DFT results

Task: estimate the DFT (PBEsol) result for CoNi2Si6 [Immm] (-0.75% biaxial strain in the (001) plane).
Answer: a 3.755 Å, unit-cell parameter b 5.292 Å, unit-cell edge length c 11.41 Å, crystal density 5.050 g/cm3, average nearest-neighbor distance 2.296 Å and min. Ni–1NN distance 2.306 Å

Task: estimate the optB88-vdW result for MoWS$_2$Se$_2$ [P$\bar{6}$m2].
Answer: m$_h$* (harmonic average over directions) 0.750 mₑ

Q: What does DFT (PBEsol) give for Mg$_3$Cd$_4$SeTe$_6$ [Cm] (-2% biaxial strain in the (001) plane)?
A: The a is 14.69 Å, the unit-cell parameter b is 4.439 Å, the unit-cell edge length c is 13.88 Å, the crystal density is 5.050 g/cm3, the average nearest-neighbor distance is 2.721 Å and the min. Cd–1NN distance is 2.629 Å.

Q: What does WC give for rock-salt ScN (+1% uniaxial strain along [001])?
A: The electronic density of states near the Fermi level (within about 0.2 eV) is 0.026 states/eV per atom, the E$_{strain}$ is 1.258 meV/atom and the uniaxial tensile stress (negative in compression) is 3.611 GPa.

Q: What does DFT (PBEsol) give for Zr$_2$SiGeO$_8$ [Pmmm] (-1.5% biaxial strain in the (010) plane)?
A: The V/N is 10.6 Å³ per atom.

Q: What does DFT-LDA give for MnCoNi2 [Pmmm] (remark: doubtful: it includes the strain energy of another functional's geometry)?
A: The ΔH$_f$ is 0.04 eV atom⁻¹.

Task: estimate the GFN1-xTB (tight binding) result for ordered InP$_{0.4}$As$_{0.6}$ [Imm2] (+2% biaxial strain in the (010) plane, other dimensions held).
Answer: minimum optical phonon frequency ω$_{min}$ at the Γ point (imaginary modes negative) 30.76 cm^-1

Task: estimate the PBE+U result for cubic BaTiO3 [Pm-3m] (-1.2% biaxial strain in the (111) plane).
Answer: V/N 13.1 Å³ per atom
Experimentally, unstrained BaTiO3 (Pm-3m) has a volume of 12.89 Å³/atom (diffraction).

Q: What does r2SCAN meta-GGA give for a 2D form of SnO (-1% uniaxial strain along a shortest lattice vector)?
A: The calculated lowest direct band-gap energy E$_{dir}$ is 3.652 eV.

Q: What does PET-OMat-S (machine-learned potential) give for ScNbPSe$_2$ [R3m] (remark: doubtful: it includes the strain energy of another functional's geometry)?
A: The ΔH$_f$ is -1.07 eV atom⁻¹.

Task: estimate the DFT (PBEsol) result for NiCuAl [P3m1].
Answer: elastic-constant Debye temperature T$_D$ 425.3 K

Q: What does DFT (PBEsol) give for Cs$_2$CdPbCl$_6$ [Fm$\bar{3}$m]?
A: The V/N is 31.6 Å³ per atom.

Task: estimate the DFT (PBEsol) result for cinnabar HgTe.
Answer: calculated bandgap 0.32 eV
Measurements on HgTe (zincblende, F-43m) find a band gap of 0.0 eV (298 K, zero-gap, direct).

Task: estimate the DFT (PBE) result for CuAu-ordered Ga$_{0.5}$Al$_{0.5}$N.
Answer: v$_L$ (polycrystal) 8.445 km s⁻¹, polycrystalline transverse sound velocity 4.882 km s⁻¹ and elastic-constant Debye temperature T$_D$ 721.1 K

Task: estimate the DFT-LDA result for a 2D form of Cu$_2$MnBr$_6$ (+1.5% biaxial strain in its plane).
Answer: electron affinity χ 5.87 eV

Q: What does r2SCAN+rVV10 give for Ge$_2$C$_3$ [R3m] (on the lattice of Si2C3)?
A: The electronic density of states near the Fermi level (within about 0.2 eV) is 0.125 states/eV per atom.

Q: What does DFT (PBE) give for PbBi [C2/m] (-1% uniaxial strain along [100])?
A: The a is 15.77 Å, the unit-cell parameter b is 4.767 Å, the unit-cell edge length c is 7.470 Å, the crystal density is 9.885 g/cm3, the average nearest-neighbor distance is 3.197 Å and the min. Pb–1NN distance is 3.166 Å.

Task: estimate the DFT-LDA result for Mn$_2$HgSn [Pmmm].
Answer: electronic density of states near the Fermi level (within about 0.4 eV) 0.667 states/eV per atom and largest single-site spin moment (m$_{max}$) 3.804 μB

Q: What does DFT (PBE) give for layered perovskite Sr$_2$RuO$_4$ [I4/mmm]?
A: The electronic density of states near the Fermi level (within about 0.2 eV) is 0.508 states/eV per atom, the spin polarization near the Fermi level is 9.49 % and the largest single-site spin moment (m$_{max}$) is 0.191 μB.

Q: What does vdW-DF give for SnSrHf2O6 [Amm2]?
A: The calculated lowest direct band-gap energy E$_{dir}$ is 3.484 eV.

Task: estimate the DFT (PBE) result for L12 Pd$_3$Fe (+2.4% biaxial strain in the (001) plane).
Answer: crystal density 10.43 g/cm3, average nearest-neighbor distance 2.741 Å, min. Fe–1NN distance 2.741 Å, longest center-to-vertex distance in the Fe coordination polyhedron 2.815 Å and lattice strain Δd/d$_0$ of the (001) planes -3.058 %

Task: estimate the DFT (PBE) result for 3C-SiC [F-43m] (+0.75% biaxial strain in the (110) plane) (remark: without LO-TO splitting).
Answer: highest phonon wavenumber at q = 0 (without LO–TO splitting) 772 cm^-1
Experimentally, unstrained SiC (3C (zinc blende), F-43m) has a highest zone-centre phonon of 797.5 cm⁻¹ (292 K, FTIR reflectance).

Q: What does r2SCAN meta-GGA give for Sr$_2$GaVO$_6$ [P4/mmm]?
A: The electronic density of states near the Fermi level (within about 0.2 eV) is 0.090 states/eV per atom.

Q: What does DFT (PBE) give for HfMoO$_4$F$_2$ [Pmmm] (at 2 GPa) (remark: doubtful)?
A: The V/N is 15.6 Å³ per atom.

Task: estimate the DFT-LDA result for AlB$_2$N$_3$ [Fmm2] (at 1 GPa).
Answer: calculated lowest direct band-gap energy E$_{dir}$ 3.407 eV

Q: What does DFT (PBEsol) give for InGaPSb [Pmm2]?
A: The elastic-constant Debye temperature T$_D$ is 266.1 K.

Task: estimate the DFT (PBE) result for Re$_{11}$MnSi$_4$ [Amm2].
Answer: V/N 14.1 Å³ per atom

Q: What does DFT-LDA give for Ni$_3$Sn$_4$ [C2/m] (-1% biaxial strain in the (100) plane)?
A: The calculated bandgap is 0.00 eV.
In experiments on unstrained Ni3Sn4 (C2/m), the band gap is 0 eV (metallic, no gap).

Task: estimate the PET-OMAD-S (machine-learned potential) result for ordered Mg$_{0.5}$Zn$_{0.5}$ [P$\bar{6}$m2].
Answer: V/N 17.7 Å³ per atom

Q: What does SevenNet-l3i5 (machine-learned potential) give for LiBiCr$_4$O$_8$ [I$\bar{4}$m2] (+3.6% uniaxial strain along [100])?
A: The V/N is 11.9 Å³ per atom.

Q: What does PET-OMat-S (machine-learned potential) give for NaCuHfSe3 [Pnma] (+3.6% uniaxial strain along [001])?
A: The E$_{strain}$ is 6.739 meV/atom and the uniaxial tensile stress (negative in compression) is 2.638 GPa.

Task: estimate the PBE+D3 result for beta-Si$_3$N$_4$ (+1% biaxial strain in the (0001) plane).
Answer: calculated lowest direct band-gap energy E$_{dir}$ 4.572 eV
In the lab, unstrained Si3N4 (Fd-3m) shows a band gap of 4.85 eV (powder, soft X-ray emission and absorption).